First-principles data

ZrV2HfSi4 (Pmm2), at 4 GPa by PET-OMat-S (machine-learned potential) → volume 15 Å³/atom
Ca$_{2}$Ge (dicalcium germanide) (P6$_{3}$/mmc, hexagonal) by DFT (PBEsol) → volume 26 Å³/atom; vs experiment: Ca2Ge (P63mc): volume 31.39 Å³/atom (diffraction)
ZnHg3Te4 (Cm) by DFT (PBE) → volume 35 Å³/atom
In3GaO6 (R3) by DFT (PBE) → volume 12 Å³/atom